Simulation summary

BaOsGa3 (space group Pm-3m) / DFT (PBEsol) / heat of formation -0.40 eV atom⁻¹
BaMg15C8 (space group F-43m) / r2SCANh / heat of formation 0.33 eV atom⁻¹
Bi2O2Te (bismuth oxytelluride) (space group I4/mmm) / r2SCAN+rVV10 / heat of formation -1.02 eV atom⁻¹
Hg4TeS3 (space group Pmn21) / r2SCANh / heat of formation -0.22 eV atom⁻¹
yttrium magnesium nickel silicide YMgNi2Si2 (space group P-3m1) / DFT (PBEsol) / heat of formation -0.69 eV atom⁻¹
CsCl-type HfRu / DFT (r2SCAN) / heat of formation -0.86 eV atom⁻¹; vs lab value: formation enthalpy = -183.6 kJ/mol, or -0.9514 eV/atom (calorimetry)
cuprite (red copper oxide) / DFT (r2SCAN) / heat of formation -0.47 eV atom⁻¹; vs lab value: formation enthalpy = -168.6 kJ/mol (cuprite, 298 K)
scandium aluminum oxide Sc3AlO6 (space group R3) / DFT (r2SCAN) / heat of formation -3.65 eV atom⁻¹